First-principles data

PBE+D2 predicts that silicon carbide (SiC) (space group P-6m2, No. 187) (remark: doubtful: it includes the strain energy of another functional's geometry) has a formation enthalpy of 1.0 eV per atom. Experiment gives SiC (3C, F-43m) a formation enthalpy of -62.7 kJ/mol, or -0.325 eV/atom (298 K).
DFT (PBEsol) predicts that ordered Sc0.75Ga0.25N (space group P4/mmm, No. 123) has a formation enthalpy of -1.5 eV per atom.
DFT (PBE) predicts that Ba2 Bi1 Nb1 O6 (space group Fm-3m, No. 225) has a formation enthalpy of -2.4 eV per atom.
PBE+D3 predicts that Br3 Mg2 P1 Sn1 (space group P4/mmm, No. 123) has a formation enthalpy of -0.9 eV per atom.
PBE+D3(BJ) predicts that Ag1 Li7 O4 (space group R-3m, No. 166) (remark: doubtful: it includes the strain energy of another functional's geometry) has a formation enthalpy of -1.4 eV per atom.
DFT (PBE) gives Cs1 O1 Rb1 (space group F-43m, No. 216) a formation enthalpy of -0.9 eV per atom.
DFT-LDA predicts that Mo1 S2 Se2 W1 (space group P-6m2, No. 187) (remark: doubtful: it includes the strain energy of another functional's geometry) has a formation enthalpy of -0.8 eV per atom.
MACE-MPA-0 (machine-learned potential) predicts that MnFeNi6 (space group Cmmm) has a formation enthalpy of -0.1 eV per atom.
DFT (PBEsol) predicts that Mn3 O6 S1 (space group R3, No. 146) (remark: doubtful) has a formation enthalpy of -1.2 eV per atom.
SCAN gives Ba2ZrTiO6 (space group Fm-3m) a formation enthalpy of -3.6 eV per atom.
revPBE+D3(BJ) predicts that wurtzite ZnTe (space group P63mc) has a formation enthalpy of -0.4 eV per atom. As measured, ZnTe (zincblende (B3), F-43m) has a formation enthalpy of -120 kJ/mol (298 K).
rev-vdW-DF2 gives BiMnSe3 (space group C2/m) a formation enthalpy of -0.3 eV per atom.
DFT (PBE) gives Hf1 O6 Pb2 Zr1 (space group I4mm, No. 107) (remark: doubtful: it includes the strain energy of another functional's geometry) a formation enthalpy of -2.5 eV per atom.
DFT (PBEsol) predicts that La2 Ni1 S6 Ti1 (space group Fm-3m, No. 225) has a formation enthalpy of -1.4 eV per atom.
r2SCAN meta-GGA gives C8 Si7 Zr1 (space group Pm, No. 6) a formation enthalpy of -0.2 eV per atom.
optB88-vdW predicts that Ge1 Ir1 Ru1 Si1 (space group P4mm, No. 99) has a formation enthalpy of -0.1 eV per atom.
DFT (PBEsol) predicts that Fe3Al (space group Fm-3m) (remark: doubtful: it includes the strain energy of another functional's geometry) has a formation enthalpy of -0.2 eV per atom. Experimentally, it has a formation enthalpy of -78 kJ/mol (assessed experimental data).
DFT (PBE) predicts that potassium pentaselenide (K2Se5) (space group P2_12_12_1, No. 19) has a formation enthalpy of -0.6 eV per atom.
SevenNet-l3i5 (machine-learned potential) gives Cd1 Ge2 O4 Sn1 (space group Cm, No. 8) (remark: doubtful: it includes the strain energy of another functional's geometry) a formation enthalpy of -1.0 eV per atom.
WC gives L12 Fe3Au a formation enthalpy of 0.2 eV per atom.
SevenNet-l3i5 (machine-learned potential) predicts that Pb4SSe3 (space group Imma) has a formation enthalpy of -0.6 eV per atom.
DFT (PBE) predicts that Cr1 Mo2 N4 W1 (space group P-3m1, No. 164) (remark: doubtful: it includes the strain energy of another functional's geometry) has a formation enthalpy of -0.3 eV per atom.
DFT (PBE) predicts that HoMn6S8 (space group P1) has a formation enthalpy of -1.0 eV per atom.
DFT-LDA gives Ce1 Ti1 (space group R-3m, No. 166) (remark: doubtful: it includes the strain energy of another functional's geometry) a formation enthalpy of 0.3 eV per atom.